2H-SnS₂ (space group P3̄m1, No. 164) was studied in OFR2, Reuss's bound, as under hydrostatic pressure, where its incompressibility equals 16 GPa. As measured, it has a bulk modulus of 29 GPa (berndtite, single crystal, linear P-V fit to 5 GPa, static compression).

Within optB88-vdW, rhombohedral BiFeO₃ is found to have an incompressibility of 111 GPa. In experiments on it, the bulk modulus is 100 GPa (powder, synchrotron XRD in a diamond anvil cell at room temperature).

rock salt RbBr was studied in PET-MAD, Reuss's bound at 300 K, on a structure that the potential relaxed and DFT didn't, where its incompressibility equals 11 GPa. Measurements on it find a bulk modulus of 13.24 GPa (NaCl structure, ultrasonic).

Within revPBE+D3, Cs2W3O9(TeO3) (space group P63) is found to have an incompressibility of 49 GPa.